BaZnBi2 (I4/mmm): theory against experiment

Band gap: calculated: DFT (r2SCAN) 0.00 eV; DFT (LDA) 0.00 eV; r2SCAN+rVV10 0.00 eV; vdW-DF2 0.00 eV; DFT-PBEsol 0.00 eV; hybrid DFT (HSE06) 0.00 eV | measured: 0 eV (a metal, no gap)